trirutile cobalt(II) tantalate was studied in HSE06 (remark: in its own antiferromagnetic order), where its total magnetic moment per atom equals 0.0 μ_B/atom.
delafossite CuInO2 in R-3m was studied in revPBE, where its formation energy per atom equals -1.0 eV per atom.
Within r²SCAN, diamond cubic Si in Fd-3m is found to have a mean atomic volume of 20 Å³ per atom. As measured, it has a volume of 20.02 Å³/atom (300 K, diffraction).
Within PBE+U, orthorhombic europium manganite is found to have a total magnetic moment per atom of 2.0 μ_B/atom.
Within DD-RSH-CAM, tetragonal thallium monoselenide (geometry from r2SCAN plus rVV10 nonlocal correlation) (remark: without spin–orbit coupling, which may invert its bands) is found to have a calculated bandgap of 0.5 eV. In experiments on it, the band gap is 0.74 eV.
dolomite calcium magnesium dicarbonate in R-3 was studied in r²SCAN, where its ε_∞ equals 2.64.
cubic GaFeCo2 in Fm-3m was studied in MS2, where its lattice constant a equals 5.657 Å. As measured, it has a = 5.741 Å (polycrystal, 295 K, powder X-ray diffraction).
tetragonal GaZr2 in I4/mcm was studied in HSE06+D3, where its mean atomic volume equals 19 Å³ per atom. Experimentally, it has a volume of 20.39 Å³/atom (diffraction).
Within LAK, cubic cerium hexaboride in Pm-3m is found to have a mean atomic volume of 10 Å³ per atom. In experiments on it, the volume is 10.16 Å³/atom (338 K, diffraction).
NaCl-type sodium iodide was studied in PET-OMAD, Reuss's bound at 300 K, on a structure that the potential relaxed and DFT didn't, where its bulk modulus K equals 13 GPa. In the lab, it shows a bulk modulus of 14.91 GPa (rocksalt, 298 K, isothermal, from compiled elastic constants).
tetragonal barium tungsten oxide was studied in LDA, where its stiffness matrix element C33 equals 89.3 GPa, its stiffness matrix element C44 equals 28.5 GPa and its stiffness matrix element C66 equals 43.1 GPa.
Within LDA, monoclinic molybdenum(IV) oxide in P2_1/c is found to have a lattice constant a of 5.491 Å, a lattice parameter b of 4.820 Å, a lattice parameter c of 5.578 Å and a lattice angle β of 120.29 degrees. In the lab, MoO2 (P21/c) shows a = 4.86, c = 2.79 Å (distorted rutile, rutile-type tetragonal cell of distorted structure, on the paper's own axes).
Within PBEsol, monoclinic disodium hexatitanate in C2/m is found to have a lattice constant a of 15.071 Å, a lattice parameter b of 3.727 Å, a lattice parameter c of 9.168 Å and a lattice angle β of 98.99 degrees.
M'-YTaO4 in P2/c (on the r2SCAN structure) was studied in G0W0@r²SCAN, where its calculated bandgap equals 6.3 eV. Experimentally, it has a band gap of 5.1 eV (powder, absorption edge and luminescence excitation).
B2 LuIr in Pm-3m was studied in OFR2, where its mean atomic volume equals 18 Å³ per atom. In experiments on it, the volume is 18.50 Å³/atom (diffraction).
Within r²SCAN+rVV10, perovskite KCuF3 in I4/mcm is found to have a calculated bandgap of 1.2 eV.